Co8SiGe3 (space group Imm2), at 16 GPa | PBEsol | average volume per atom: 10.3 Å^3/atom
cubic spinel CdIn2O4 | PBEsol | average volume per atom: 13.8 Å^3/atom [measured: volume 13.75 Å³/atom (diffraction)]